Simulation summary

Calculations on Ir1 Ni1 Sr1 Zn1 [R3m] with BEEF-vdW yield an average volume per atom of 21.0 Å^3/atom.

With PET-OMAD-S (machine-learned potential), we obtain for wurtzite CdS [P63mc] an average volume per atom of 24.8 Å^3/atom. When CdS (P63mc) is measured, the volume is 25.12 Å³/atom (diffraction).

Calculations on B2 Ga1 [P6/mmm] with DFT-PBEsol yield an average volume per atom of 9.3 Å^3/atom.

Calculations on Al4 N2 P1 Sb1 [Pm] ([001] axis strained uniaxially by +1%) with DFT (LDA) yield an average volume per atom of 15.8 Å^3/atom.